First-principles data

| Crystal | Space group | Case | Functional | Result | experiment |
|---|---|---|---|---|---|
| zinc-blende InAs | F-43m | -1% uniaxial strain along [001] | GFN1-xTB (tight binding) | total energy per atom referenced to zero strain 0.200 meV/atom; uniaxial normal stress (compression negative) -0.228 GPa | - |
| hexagonal CaCdAsBr | P6̄m2, No. 187 | - | GGA-PBEsol | lowest ω_opt(Γ) (< 0 if imaginary) 17.03 cm^-1 | - |
| zinc-blende gallium(III) arsenide | F4̄3m, No. 216 | - | r²SCAN | cell volume per atom 22.7 Å3/atom | volume = 22.59 Å³/atom (diffraction) |
| orthorhombic TiSnSi₂O₈ | Pmmm, No. 47 | - | GGA-PBE | cell volume per atom 9.9 Å3/atom | - |